Computed values

Within r2SCAN, HfRhSn [#189] is found to have a shear modulus μ of 60 GPa and a Young's modulus of 159 GPa.

Within r2SCAN+rVV10, Tl5Tm2Bi3Te10 [#63] is found to have a shear modulus μ of 16 GPa and a Young's modulus of 42 GPa.

Within r2SCAN, Ni3Sn4 [#12] is found to have a shear modulus μ of 55 GPa and a Young's modulus of 143 GPa. Experimentally, it has a shear modulus of 45 GPa and a Young's modulus of 118.4 GPa (polycrystal, ultrasonic pulse-echo).

Within r2SCAN, TaVNi2B6 [#38] is found to have a shear modulus μ of 169 GPa and a Young's modulus of 418 GPa.

Within PBE, Sm3B4N [#166] is found to have a shear modulus μ of 111 GPa and a Young's modulus of 267 GPa.

Sm4N2S3 [#12] was studied in r2SCAN+rVV10, where its shear modulus μ equals 43 GPa and its Young's modulus equals 110 GPa.

Within PBE, ScWC2 [#194] is found to have a shear modulus μ of 75.6 GPa and a Young's modulus of 206 GPa.

Within r2SCAN+rVV10, Tl2TiO3 [#62] is found to have a shear modulus μ of 16 GPa and a Young's modulus of 42 GPa.

Within r2SCAN, VRe6B3 [#186] is found to have a shear modulus μ of 168 GPa and a Young's modulus of 438 GPa.

tetragonal Pr2MoO6 [#142] was studied in r2SCAN, where its shear modulus μ equals 50 GPa and its Young's modulus equals 131 GPa.

NaSiH3 [P63mc] was studied in r2SCAN, where its shear modulus μ equals 2 GPa and its Young's modulus equals 7 GPa.

TbVB4 [Cmmm] was studied in PBE, where its shear modulus μ equals 191.3 GPa and its Young's modulus equals 440 GPa.

Within r2SCAN, TbZnSn [#186] is found to have a shear modulus μ of 40 GPa and a Young's modulus of 101 GPa.

PtPb2 [#139] was studied in r2SCAN, where its shear modulus μ equals 7 GPa and its Young's modulus equals 19 GPa.

Er2Te4O11 [#15] was studied in r2SCAN, where its shear modulus μ equals 44 GPa and its Young's modulus equals 108 GPa.

Within r2SCAN, RhIrZn2 [#166] is found to have a shear modulus μ of 88 GPa and a Young's modulus of 233 GPa.

RuH [Fm-3m] was studied in PBE, where its shear modulus μ equals 166 GPa and its Young's modulus equals 414 GPa.

Within PBE, Pd3Ga [#62] is found to have a shear modulus μ of 36.3 GPa and a Young's modulus of 101 GPa.

Within r2SCAN+U, paraelectric hexagonal YMnO3 is found to have a shear modulus μ of 78 GPa and a Young's modulus of 203 GPa.

Within r2SCAN, NaNiAs [#194] is found to have a shear modulus μ of 21 GPa and a Young's modulus of 55 GPa.

Within r2SCAN, CoAlSi [#139] is found to have a shear modulus μ of 86 GPa and a Young's modulus of 219 GPa.

MoFeP [#189] (ISPIN = 1) was studied in r2SCAN, where its shear modulus μ equals 137 GPa and its Young's modulus equals 353 GPa.

Within r2SCAN, Li4CaO3 [R-3m] is found to have a shear modulus μ of 75 GPa and a Young's modulus of 179 GPa.

Within r2SCAN, Ti3WC4 [Pm-3m] is found to have a shear modulus μ of 225 GPa and a Young's modulus of 541 GPa.

LiTaOF4 [#5] was studied in r2SCAN+rVV10, where its shear modulus μ equals 20 GPa and its Young's modulus equals 50.6 GPa.

HfVP [Pnma] was studied in r2SCAN, where its shear modulus μ equals 122 GPa and its Young's modulus equals 303 GPa.

RbMoN2 [#166] was studied in PBE, where its shear modulus μ equals 79 GPa and its Young's modulus equals 195 GPa.

Within r2SCAN, CoNiSi [#62] is found to have a shear modulus μ of 92 GPa and a Young's modulus of 240 GPa.

Within r2SCAN, HfWF3 [#47] is found to have a shear modulus μ of 35 GPa and a Young's modulus of 92 GPa.

BaNdV2O6 [#123] was studied in PBE, where its shear modulus μ equals 96 GPa and its Young's modulus equals 244 GPa.

Within PBE, CdAs2O6 [P-31m] is found to have a shear modulus μ of 57 GPa and a Young's modulus of 150 GPa.

Re2P [#62] was studied in r2SCAN, where its shear modulus μ equals 197 GPa and its Young's modulus equals 489 GPa.